{"formula": "wurtzite gallium phosphide", "sg": "No. 186", "case": "+0.8% [11-20] uniaxial strain", "xc": "MS1", "remark": "doubtful: the cell isn't fully relaxed", "theoretical min. direct gap [eV]": 1.766, "experiment": "GaP (P63mc): band gap = 2.19 eV (nanostructure, film, 10 K, photoluminescence excitation)"}
{"formula": "lithium zinc arsenide", "sg": "No. 186", "xc": "SCAN", "theoretical min. direct gap [eV]": 0.860, "experiment": "LiZnAs (F-43m): band gap = 1.5 eV (direct)"}
{"formula": "wurtzite CdS", "sg": "P63mc", "xc": "HSE", "theoretical min. direct gap [eV]": 1.983, "experiment": "band gap = 2.4 eV (bulk)"}
{"formula": "PbPtZr", "sg": "No. 216", "case": "cell parameters taken from ZrPtSn", "xc": "HSE", "theoretical min. direct gap [eV]": 2.107}
{"formula": "ordered ZnSn₀.₅Ge₀.₅N₂", "sg": "No. 82", "case": "-0.5% [001] uniaxial strain", "xc": "r²SCAN", "theoretical min. direct gap [eV]": 1.159}
{"formula": "RaCd2Sb2", "sg": "P-3m1", "case": "at 2 GPa", "xc": "HSE", "theoretical min. direct gap [eV]": 0.610}
{"formula": "ordered In₀.₆Al₀.₄P₀.₈Sb₀.₂", "sg": "No. 44", "case": "cell parameters taken from In₃Al₂As₄Sb", "xc": "HSE", "theoretical min. direct gap [eV]": 0.876}
{"formula": "BiCuS₂", "sg": "No. 122", "xc": "HSE", "theoretical min. direct gap [eV]": 1.508, "experiment": "BiCuS2 (Pnma): band gap = 1.65 eV (approximate value)"}
{"formula": "chalcopyrite beryllium silicon nitride", "sg": "No. 122", "case": "pressure: 2.5 GPa", "xc": "DSH", "theoretical min. direct gap [eV]": 5.718}
{"formula": "ZnSr₄S₅", "sg": "No. 139", "xc": "r2SCANh", "theoretical min. direct gap [eV]": 2.769}
{"formula": "AuRbCsBr", "sg": "No. 216", "xc": "LDA", "theoretical min. direct gap [eV]": 3.123}
{"formula": "ReRb₂CsO₄", "sg": "No. 82", "xc": "LDA", "theoretical min. direct gap [eV]": 1.967}
{"formula": "Pb₂MgS₂Se", "sg": "No. 139", "case": "pressure: 2 GPa", "xc": "LDA", "theoretical min. direct gap [eV]": 0.925}
{"formula": "ordered Si₀.₅Ge₂.₅P₄", "sg": "No. 9", "xc": "HSE", "theoretical min. direct gap [eV]": 0.880}
{"formula": "CsK4CuO2S", "sg": "P4/mmm", "case": "on the lattice of RbK4CuO2S", "xc": "r²SCAN", "theoretical min. direct gap [eV]": 1.621}
{"formula": "Sc5C3N", "sg": "P63mc", "case": "+4.5% shear strain between [0001] and [1-100]", "xc": "HSE", "theoretical min. direct gap [eV]": 0.646, "E_strain [meV per atom]": 5.490, "shear component of the stress tensor [GPa]": 2.422}
{"formula": "ordered GaTa₀.₅Nb₀.₅O₄", "sg": "No. 3", "xc": "HSE", "theoretical min. direct gap [eV]": 5.073, "G_H [GPa]": 89.88, "Hill Young's modulus E_H [GPa]": 237.4, "ν_H": 0.321, "longitudinal sound speed in the polycrystalline material [km s⁻¹]": 6.935, "transverse wave speed c_T in a polycrystalline solid [km s⁻¹]": 3.562}
{"formula": "CuAlO2", "sg": "Pna21", "xc": "LDA", "theoretical min. direct gap [eV]": 0.220}
{"formula": "ordered MgSe₀.₂₅Te₀.₇₅", "sg": "No. 121", "xc": "HLE16", "theoretical min. direct gap [eV]": 3.347}
{"formula": "HgCaSrF₆", "sg": "No. 44", "xc": "r²SCAN", "theoretical min. direct gap [eV]": 3.672}
{"formula": "ZnAs", "sg": "Pbca", "xc": "WC", "theoretical min. direct gap [eV]": 0.565}
{"formula": "Se₂Br", "sg": "No. 12", "case": "cell parameters taken from Se₂Cl", "xc": "r2SCAN+D3(BJ)", "theoretical min. direct gap [eV]": 1.208}
{"formula": "Hf2ZrS3Se3", "sg": "P3m1", "case": "at 2 GPa", "xc": "HSE06+D3(BJ)", "theoretical min. direct gap [eV]": 1.587}
{"formula": "PbZr₃Ba₄O₁₂", "sg": "No. 229", "case": "uniaxial strain ∥ [111]: +1.6%, transverse dimensions constant", "xc": "r2SCANh", "theoretical min. direct gap [eV]": 3.627, "E_strain [meV per atom]": 3.204, "stress along the uniaxial loading direction (positive for tension) [GPa]": 4.237}
{"formula": "SnHfS₂Se₂", "sg": "No. 164", "xc": "GW (G0W0@PBE)", "theoretical min. direct gap [eV]": 1.618}
{"formula": "ordered AlAs₀.₂₅P₀.₇₅", "sg": "No. 156", "xc": "GW (G0W0@PBEsol)", "theoretical min. direct gap [eV]": 2.826}
{"formula": "SnSrBa", "sg": "No. 216", "xc": "HSE", "theoretical min. direct gap [eV]": 0.723}
{"formula": "TaNa₃Se₄", "sg": "No. 121", "xc": "r2SCAN+D3(BJ)-ATM", "theoretical min. direct gap [eV]": 2.883}
{"formula": "MgCa₃O₄", "sg": "No. 65", "case": "-0.8% [001] uniaxial strain", "xc": "GGA-PBEsol", "theoretical min. direct gap [eV]": 3.875}
{"formula": "Zn4Si3GeN8", "sg": "P1", "xc": "HSE", "theoretical min. direct gap [eV]": 4.631}
{"formula": "Cd₅CaP₄", "sg": "No. 164", "case": "cell parameters taken from CaMg₅P₄", "xc": "r²SCAN", "theoretical min. direct gap [eV]": 1.051}
{"formula": "K₄H₂ClBr", "sg": "No. 10", "case": "+3% (001) biaxial strain", "xc": "HSE", "theoretical min. direct gap [eV]": 4.639, "E_strain [meV per atom]": 4.032, "average in-plane stress (tensile positive) [GPa]": 0.715}